DFT results

hybrid DFT (HSE06) gives Li3 Lu4 Na3 O9 in P2/m a theoretical smallest direct band-gap energy Eg,dir of 4.22 eV, a mass density of 6.65 g/cc and a formation energy ΔEcp relative to the most competing phases of 24 meV/atom.
In the lab, As1 Te1 Ti1 (Immm) shows a volume of 20.00 Å³/atom (153 K, diffraction). a learned potential, on a structure that the potential relaxed and DFT didn't predicts that As1 Te1 Ti1 in P4/nmm has a volume of the MLFF-optimized structure without DFT optimization of 21.20 Å³ per atom, an E_f (MLIP energy and geometry, not DFT-relaxed) of -0.662 eV/atom and a MLIP energy above competing phases (MLIP-relaxed structure, no DFT relaxation) of 115 meV/atom.
Boltzmann equation in r²SCAN predicts that Ag1 Al4 Cs3 O8 in Cmcm has a proportion of κL due to wave-like phonon tunnelling at room temperature (Boltzmann equation, r2SCAN) of 21.05 %, a max/min LTC anisotropy at room temperature (DFT-r2SCAN + BTE) of 1.97, a r2SCAN BTE phonon thermal conductivity κph in the direction of poorest heat conduction at room temperature of 2.15 W/m·K, a mean relative phonon linewidth at room temperature (BTE, r2SCAN) of 2.38 % and a mean phonon thermal conductivity at room temperature calculated with the r2SCAN functional of 3.16 W/m·K.
r²SCAN+rVV10 predicts that As1 Bi2 Ga1 Te6 in R-3 has a r2SCAN phonon thermal conductivity in the a direction at room temperature from Boltzmann transport theory of 1.80 W/m·K, a lattice thermal cond. κ_latt ∥ b (T = 300 K, r2SCAN, Boltzmann eq.) of 1.80 W/m·K, a lattice contribution to the c-axis thermal conductivity at room temperature from Boltzmann transport theory at the r2SCAN level of 0.48 W/m·K, a r2SCAN BTE mean free path Λ50 at 50% thermal conductivity accumulation at room temperature of 35.0 nm, an average LTC at room temperature excluding isotope scattering, from r2SCAN Boltzmann transport calculations of 1.37 W/m·K and a proportion of heat-carrying phonon scattering due to four-phonon interactions in an r2SCAN BTE calculation at room temperature of 8.5 %.
r²SCAN+rVV10 predicts that the (010) surface of Ag2SnTeSe2 in Cmc21 (remark: perhaps lowered by a distortion) has a surface energy of 0.31 J m-2.
hybrid DFT (HSE06) predicts that 2H-LiTaSe2 in P63/mmc has a theoretical smallest direct band-gap energy Eg,dir of 1.93 eV, a mass density of 8.03 g/cc and a formation energy ΔEcp relative to the most competing phases of 47 meV/atom.
DFT (r2SCAN) gives Os3 W1 in P6_3/mmc a magnetic moment per atom of 0.00 μB per atom.
In experiments on ZrO2 (phase not stated), the band gap is 5.8 eV (gate oxide). DD-r²SCANH with spin-orbit coupling predicts that anatase-type ZrO2 in I4_1/amd has a theoretical band gap of 6.65 eV.